Ge3TiO8 in P2/m, lattice fixed to that of Ge3SiO8 by HSE => theoretical band-gap energy 3.32 eV
HfPd5 in Cmmm by mBEEF => theoretical band-gap energy 0.00 eV
CoV in P4/mmm by HSE => theoretical band-gap energy 0.00 eV
stannite copper cadmium tin selenide, ε_biax = -3.6% in the (100) plane, all other strains zero by TPSSh => theoretical band-gap energy 0.44 eV [measured: unstrained Cu2CdSnSe4 (I-42m): band gap = 0.98 eV]
ordered Hg0.4Cd0.6S0.4Te0.6 in R3m by SCAN+rVV10 => theoretical band-gap energy 0.00 eV
Mg2ZnCdSe4 in Cm, +2% biaxial strain in the (010) plane by HSE => theoretical band-gap energy 2.37 eV
M-fergusonite lutetium orthoniobate by HSE => theoretical band-gap energy 5.22 eV
La4CuIn in P4/mmm by HSE (remark: doubtful: it relaxed to a cell whose proportions differ from the given one's by over 8%) => theoretical band-gap energy 0.00 eV
β-HfMo2O8 in C2/c, -1% biaxial strain in the (001) plane by HSE => theoretical band-gap energy 4.36 eV
AlLa2Y in P4/mmm, on the lattice of MgLa2Y by HSE => theoretical band-gap energy 0.00 eV
BaCu2O2 in I41/amd, external pressure of 9 GPa by B3LYP => theoretical band-gap energy 3.27 eV
AgCu in P63/mmc, lattice fixed to that of SnCu by HSE => theoretical band-gap energy 0.00 eV
BaSc2Te4 in Cccm by HSE => theoretical band-gap energy 2.36 eV
Cs2AgCl in P4/mmm by GW (G0W0 from r2SCAN) => theoretical band-gap energy 1.97 eV
Sr4Sb2O in I4mm, -2% uniaxial strain along [001] by MN12-SX => theoretical band-gap energy 1.59 eV
PdSiS3 in C2/m by rVV10 => theoretical band-gap energy 1.04 eV